* Ge$_4$Ir$_4$U$_3$ in #71: DFT (r2SCAN) density 14.08 g/cm³, cohesive energy 6.17 eV/atom, states at Fermi level 0.529 per eV per atom
* tetragonal FOY in #129: r2SCAN0 formation energy -4.28 eV per atom [measured: FOY (R-3m): formation enthalpy = -1235 kJ/mol (powder, 298 K, oxide melt drop solution calorimetry)]